Computed values

Cd₆Zn₆S₉Te₂Se (space group No. 157) was studied in Stillinger-Weber (force field), where its bulk modulus equals 76 GPa.
MgZnSi₂As₄ (space group No. 40) was studied in GGA-PBEsol, where its bulk modulus equals 63 GPa.
Tl₂Cu₂ZrS₄ (space group No. 12) was studied in GGA-PBEsol, where its bulk modulus equals 53 GPa.
Within GGA-PBEsol, Cs2PtHgBr6 (space group I4/mmm) is found to have a bulk modulus of 17 GPa.
Within PET-OMat-S (machine-learned potential), AgCdGaSe₃ (space group No. 9) is found to have a bulk modulus of 46 GPa.
RbMgCrBr₆ (space group No. 149) was studied in PET-OMat-S (machine-learned potential), where its bulk modulus equals 14 GPa.
Cs2HfBr4ClI (space group I4mm) was studied in GGA-PBEsol, where its bulk modulus equals 10 GPa.
As measured, Ti2GaN (P63/mmc) has a bulk modulus of 189 GPa (powder, synchrotron XRD in a diamond anvil cell to 50 GPa). Ti2GaN (space group R3m) was studied in PET-OMat-S (machine-learned potential), where its bulk modulus equals 149 GPa.
HfZrAu2 (space group P4mm) was studied in r²SCAN, where its bulk modulus equals 144 GPa.
Within GGA-PBEsol, AgAuSn (space group No. 216) is found to have a bulk modulus of 90 GPa.
BaCaIrZn6 (space group P3m1) was studied in PET-OMat-S (machine-learned potential), where its bulk modulus equals 47 GPa.
V₂MnCo₉ (space group No. 123) was studied in GGA-PBEsol, where its bulk modulus equals 268 GPa.
Within EAM (force field), PtPdNi₂ (space group No. 166) is found to have a bulk modulus of 182 GPa.
Within r²SCAN, IrCoRhAl4 (space group Amm2) is found to have a bulk modulus of 179 GPa.
SrCd₆Zn₃Ag (space group No. 187) was studied in PET-OMat-S (machine-learned potential), where its bulk modulus equals 48 GPa.
Within r²SCAN, La₄NiPdN₄ (space group No. 65) is found to have a bulk modulus of 118 GPa.